{"compound": "monoclinic Cd2Zr3O8", "space_group": "C2/m, monoclinic", "system": "uniaxially strained by -2.4% along [001]", "method": "HISS+SOC", "theoretical band gap [eV]": 5.8}
{"compound": "monoclinic K2GaAlO4", "space_group": "P2/m, monoclinic", "method": "DFT (PBEsol)", "theoretical band gap [eV]": 3.8}
{"compound": "trigonal TiPtS3Se", "space_group": "P3m1, trigonal", "method": "DFT-LDA", "V/N [Å3/atom]": 18}
{"compound": "Ga3BP4", "space_group": "P-4m2", "system": "+0.75% biaxial strain in the (001) plane", "method": "OFR2", "V/N [Å3/atom]": 18}
{"compound": "orthorhombic HfPtSi", "space_group": "Imm2, orthorhombic", "method": "rSCAN", "density of electronic states g(E) within roughly 0.2 eV on either side of the Fermi level [states/eV per atom]": 0.496}
{"compound": "rhombohedral Nb2AuC", "space_group": "R-3m, rhombohedral", "method": "DFT (r2SCAN)", "V/N [Å3/atom]": 15}
{"compound": "monoclinic La6Tl4AlGa", "space_group": "C2/m, monoclinic", "method": "DFT (r2SCAN)", "heat of formation [eV per atom]": -0.5}
{"compound": "tetragonal Sc4La", "space_group": "I4/m, tetragonal", "method": "DFT (PBEsol)", "V/N [Å3/atom]": 26}
{"compound": "IrAu3", "space_group": "Pm-3m", "method": "hybrid DFT (HSE06)", "remark": "doubtful", "density of electronic states g(E) within roughly 0.2 eV on either side of the Fermi level [states/eV per atom]": 0.660}
{"compound": "InSn7", "space_group": "I-42m", "method": "AM05", "theoretical band gap [eV]": 0.0}
{"compound": "orthorhombic Mg2PN3", "space_group": "Cmc21, orthorhombic", "system": "biaxial ε∥ = -2%, (100) plane", "method": "PET-OMat-S (machine-learned potential)", "average lattice thermal conductivity at room temperature [W m⁻¹ K⁻¹]": 23.52, "mean phonon thermal conductivity κph at room temperature, excluding phonon-isotope scattering [W m⁻¹ K⁻¹]": 24.11}
{"compound": "tetragonal Cu2InGa", "space_group": "P4/mmm, tetragonal", "method": "optPBE-vdW", "remark": "doubtful", "Fermi velocity averaged over the Fermi surface [10⁵ m/s]": 9.161}
{"compound": "CdCuOS", "space_group": "P4/nmm", "system": "+0.75% biaxial strain in the (100) plane", "method": "optB88-vdW", "density of electronic states g(E) within roughly 0.2 eV on either side of the Fermi level [states/eV per atom]": 0.341, "strain energy [meV/atom]": 0.351, "mean in-plane stress σ∥ (positive = tensile) [GPa]": 0.580}
{"compound": "trigonal NaInTe2", "space_group": "P-3m1, trigonal", "method": "DFT (PBEsol)", "V/N [Å3/atom]": 30, "experiment": "NaInTe2 (I4/mcm): volume = 31.53 Å³/atom (diffraction)"}
{"compound": "BaGa3Si", "space_group": "I4mm", "method": "DFT-LDA", "V/N [Å3/atom]": 21}
{"compound": "monoclinic BiSbTe3", "space_group": "Cm, monoclinic", "method": "r²SCAN+rVV10", "remark": "doubtful: it includes the strain energy of another functional's geometry", "mixing energy relative to Bi2Te3 and Sb2Te3 in the R3m structure [meV/atom]": 0.879}
{"compound": "rhombohedral GaAlPAs", "space_group": "R3m, rhombohedral", "method": "HLE16", "theoretical band gap [eV]": 1.8}
{"compound": "trigonal In2AlP2As", "space_group": "P3m1, trigonal", "method": "DFT (r2SCAN)", "heat of formation [eV per atom]": -0.5}
{"compound": "trigonal RbMoTeO6", "space_group": "P312, trigonal", "method": "PET-OMat-S (machine-learned potential)", "B0 [GPa]": 47}
{"compound": "hexagonal CaNiAg4", "space_group": "P-6m2, hexagonal", "method": "BLYP", "heat of formation [eV per atom]": -0.2}
{"compound": "Sc4S", "space_group": "R-3m", "method": "hybrid DFT (HSE06)", "theoretical band gap [eV]": 0.0}
{"compound": "orthorhombic Sr4SeS2Te", "space_group": "Pmmm, orthorhombic", "method": "DFT (r2SCAN)", "heat of formation [eV per atom]": -2.3}
{"compound": "trigonal Ti4Si2CN", "space_group": "P-3m1, trigonal", "method": "DFT (PBEsol)", "lowest optical phonon frequency at Γ (imaginary shown as negative) [1/cm]": 123.0}
{"compound": "hexagonal CaMg7", "space_group": "P-6m2, hexagonal", "method": "DFT-LDA", "V/N [Å3/atom]": 24}